formula; symmetry; system; method; result; observed
Ra3TiTa4O15 (radium titanium tantalum oxide); Pc; -; r2SCAN; calculated lowest direct bandgap 3.35 eV; -
Gd2Si2O7; P-1; (01-1) surface; r2SCAN; surface energy γ 1.16 J m-2; -
HfIrSi (hafnium iridium silicide); Pnma; -; the bands' velocities (r2SCAN, with PBEsol's spin-orbit correction); plasma energy ħω_p calculated with r2SCAN, including any SOC shift 2.64 eV; -
Ag2CdSiTe3Se; Cm; -; r2SCAN+rVV10; "mass per unit volume 5.77 g/cc; decomposition energy ΔEd (compound minus competing phases) 41 meV/atom; cohesive energy (E_coh) 3.07 eV atom⁻¹"; -
CsAgThS3 (cesium silver thorium sulfide); Cmcm; temperature: 300; Boltzmann equation in PET-OMat, on a structure that the potential relaxed and DFT didn't; "average κL at 300 K (MLIP, BTE) 1.34 W/(m K); largest principal value of the lattice thermal conductivity tensor at 300 K (machine learning interatomic potential, phonon BTE) 2.23 W/(m K); LTC in the most thermally resistive direction at 300 K from the phonon Boltzmann equation with MLIP force constants 0.38 W/(m K); max-to-min anisotropy ratio of the phonon thermal conductivity at 300 K from BTE calculations with a machine-learned force field 5.81; average lattice thermal conductivity without isotope scattering at 300 K from the Boltzmann transport equation with a machine-learned interatomic potential 1.35 W/(m K); average phonon broadening relative to mode frequency at 300 K from the BTE with a machine-learning force field 3.11 %"; -
Cu2InS3 (copper indium sulfide); Cc; -; r2SCAN+rVV10; total magnetic moment per atom 0.00 μB/atom; -
LiAsF6; R-3; element: F, hole: whole; r2SCAN, with a whole hole; "first inflection point of the F K-edge with a full core hole 686.4 eV; photon energy of the first F K-edge NEXAFS peak (FCH) 686.8 eV; full-core-hole (FCH) F 1s photoabsorption cross section at the lowest-energy peak 0.789 Mb; F K-edge XANES main peak position with a full core hole 692.8 eV"; -
BiNiIO6; P-31c; -; r2SCAN+U; bulk modulus 139 GPa; -
TiVGeC; P-3m1; (10-10) surface; r2SCAN; electron work function 4.03 eV; -
YVO4 (yttrium vanadium oxide); I41/amd; temperature: 300, grain: 20, mass of: Y, mass: 45.0; Boltzmann equation in PET-MAD, on a structure that the potential relaxed and DFT didn't, with Y's mass set to 45; "MLIP-BTE ⟨κl⟩ at 300 K with one element assigned a different mass 11.38 W/(m K); phonon thermal conductivity κph in the best heat-conducting direction at 300 K with the mass of one atomic species altered (Boltzmann transport, machine learning interatomic potential) 15.98 W/(m K); Boltzmann-transport lattice thermal conductivity κl along the poorest-conducting direction at 300 K from a machine-learned force field after mass substitution on one element 9.08 W/(m K); MLIP-BTE phonon thermal conductivity anisotropy factor (highest/lowest direction) at 300 K with one element's atomic mass modified 1.76; MLIP-BTE mean phonon thermal conductivity κph at 300 K with no isotopic disorder and the atomic mass of one element replaced 11.40 W/(m K); average fractional linewidth Γ/ω at T = 300 K from the ML-potential phonon BTE with a fictitious mass for one atomic species 1.55 %"; -
rock-salt BaO; Fm-3m; -; DD-r2SCANH with spin-orbit coupling; calculated band gap 4.24 eV; band gap 4.2 eV (single crystal)
Ba4Ta2O9 (barium tantalum oxide); P321; (10-11) surface; r2SCAN; surface energy γ 0.74 J m-2; -
NbWSe4 (niobium tungsten selenide); Pmmn; -; rev-vdW-DF2; "mass per unit volume 7.73 g/cc; decomposition energy ΔEd (compound minus competing phases) 11 meV/atom; DOS at EF 0.49 per eV per atom"; -
KPdP (potassium palladium phosphide); P213; -; r2SCAN; "mass per unit volume 4.28 g/cc; decomposition energy ΔEd (compound minus competing phases) 11 meV/atom; cohesive energy (E_coh) 3.35 eV atom⁻¹; DOS at EF 0.217 per eV per atom"; -
La2SiO5; C2/c; -; HSE06; calculated band gap 6.37 eV; La2SiO5 (P21/c): optical gap 4.94 eV (undoped, indirect-allowed Tauc plot, diffuse reflectance)
K2Mg2Si2O7; P-31m; (10-10) surface; r2SCAN; VBM depth below vacuum 4.30 eV; -
GeS; Cmcm; -; r2SCAN+D4; "maximum directional lattice thermal conductivity at 300 K from the Boltzmann transport equation with r2SCAN 14.54 W/(m K); increase in lattice thermal conductivity on isotopic purification at 300 K (dispersion-corrected r2SCAN) 4.25 %"; -
CeIrSi3; I4mm; -; r2SCAN; total magnetic moment per atom 0.00 μB/atom; -
Mn3SiN; I4/mcm; -; r2SCAN; "G 78 GPa; elastic modulus 188 GPa"; -
Ge2SbTe4; C2/m; -; r2SCAN+rVV10; bulk modulus 40 GPa; -
Zn2GaO2N; Cmc21; -; HSE06; calculated band gap 2.64 eV; -
FeB-type MnB; Pnma; (102) surface; r2SCAN; surface energy γ 2.91 J m-2; -
intermetallic YPd2Ga; Pnma; -; r2SCAN; "mass per unit volume 8.47 g/cc; decomposition energy ΔEd (compound minus competing phases) -14 meV/atom; cohesive energy (E_coh) 4.71 eV atom⁻¹; DOS at EF 0.57 per eV per atom"; -
HfTaC2 (hafnium tantalum carbide); R-3m; -; r2SCAN; "G 220 GPa; elastic modulus 529 GPa"; HfTaC2 (alloy, Fm-3m): Young's modulus 549 GPa (95.7% dense)
Zn2Al2S5 (zinc aluminum sulfide); C2; temperature: 300; r2SCAN; "maximum directional lattice thermal conductivity at 300 K from the Boltzmann transport equation with r2SCAN 10.14 W/(m K); isotopically pure average lattice thermal conductivity at 300 K (r2SCAN, BTE) 9.08 W/(m K); four-phonon (4ph) share of scattering among the phonons responsible for heat transport at 300 K from the Peierls–Boltzmann equation in r2SCAN 6.3 %; MFP below which phonons contribute 50% of κ_lat at 300 K (r²SCAN, BTE) 209.2 nm; lattice thermal conductivity κa at 300 K from r2SCAN BTE calculations 10.14 W/(m K); phonon thermal conductivity along b at 300 K from r²SCAN Boltzmann transport calculations 8.01 W/(m K)"; -
Ti5GaSb3 (titanium gallium antimonide); P63/mcm; -; the Boltzmann equation for a metal (r2SCAN, scaled by Ziman's formula, with PBEsol's spin-orbit correction); ρph(77 K) from Ziman's formula (r2SCAN, with any SOC correction) 10.40 μΩ cm; -
TiSn9O20 (titanium tin oxide); C2/m; -; HSE06; calculated energy gap including spin-orbit interaction 3.35 eV; -
ordered SiTe0.5Se0.5; Pm; -; r2SCAN+rVV10; "G 15 GPa; elastic modulus 37 GPa"; -
Mg2Ti3O8 (magnesium titanium oxide); P63mc; -; r2SCAN; calculated band gap 3.17 eV; -
CuGa2AsTe2; I-4m2; -; HSE06 with spin-orbit coupling where it matters, over all directions; me* 0.08 m₀; -
lepidocrocite (FeO(OH)); Cmc21; (100) surface; r2SCAN+U; surface energy γ 1.39 J m-2; FeO(OH) (lepidocrocite (γ), Cmcm): mean surface energy 0.62 J/m² (surface enthalpy, unhydrated surface)
Zn2OS; I-42d; -; HSE06; "calculated lowest direct bandgap 2.48 eV; mass per unit volume 4.81 g/cc; decomposition energy ΔEd (compound minus competing phases) 72 meV/atom"; -